{"formula": "(11-20)-oriented wurtzite InN surface", "case": "10.7 Å thick layer", "xc": "PBEsol", "ionization potential [eV]": 5.39}
{"formula": "(010)-oriented In2AlPSb2 surface", "sg": "Imm2", "case": "11.0 Å thick layer", "xc": "PBEsol", "surface energy [J/m²]": 0.56}
{"formula": "epsilon-Cu3Sn", "sg": "Pmmn", "measured": "volume = 14.05 Å³/atom (diffraction)", "xc": "PET-OMat-S (machine-learned potential)", "volume [Å³ per atom]": 14.5}
{"formula": "Na4SSe", "sg": "P4/mmm", "case": "(101) surface, 15.3 Å film", "xc": "HSE06@PBE", "computed smallest direct gap [eV]": 3.106}
{"formula": "η-MgZn2", "sg": "P63/mmc", "case": "Li substituting for Mg, 25% Li", "xc": "AM05", "density of states within about 0.4 eV of the Fermi level [states/eV per atom]": 0.273}
{"formula": "(001)-oriented rock-salt CsCl surface", "case": "10.6 Å thick layer", "measured": "CsCl (Pm-3m): ionisation energy = 7.71 eV (photoelectric threshold)", "xc": "HSE06", "ionization potential [eV]": 6.73}
{"formula": "(111)-oriented fluorite-type CoSi2 surface", "sg": "Fm-3m", "case": "9.2 Å thick layer", "xc": "RPBE", "density of states within about 0.2 eV of the Fermi level [states/eV per atom]": 0.697}
{"formula": "(010)-oriented Ir3Rh surface", "sg": "C2/m", "case": "4.1 Å thick layer", "xc": "LDA", "computed band gap [eV]": 0.00}
{"formula": "cubic BAs", "sg": "F-43m", "case": "(110) surface, 20.4 Å film", "xc": "PBE", "electron affinity [eV]": 4.75}
{"formula": "hexagonal LiO", "measured": "optical gap = 3.0 eV (powder, 295 K, UV/Vis diffuse reflectance)", "xc": "PBE", "computed smallest direct gap [eV]": 2.048}
{"formula": "Mo2S3Te", "sg": "Cm", "case": "free-standing 2D crystal, 1L", "xc": "HSE06@PBE", "electron affinity [eV]": 3.57}
{"formula": "Si3Ge3N8", "sg": "R-3m", "xc": "HSE06@PBE", "computed band gap [eV]": 3.92}
{"formula": "Hg2ZnSSe2", "sg": "Cm", "case": "(010) surface, 6.3 Å film", "xc": "PBE", "surface energy [J/m²]": 0.21}
{"formula": "(11-20)-oriented PdGa2Al2Ge surface", "sg": "R3m", "case": "6.4 Å thick layer", "xc": "PBEsol", "density of states within about 0.2 eV of the Fermi level [states/eV per atom]": 0.405}
{"formula": "PbO", "case": "sheet", "xc": "RPBE", "ionization potential [eV]": 3.92}
{"formula": "(11-20)-oriented TaCrC2 surface", "sg": "P-6m2", "case": "5.4 Å thick layer", "xc": "PBE", "remark": "doubtful", "computed band gap [eV]": 0.00}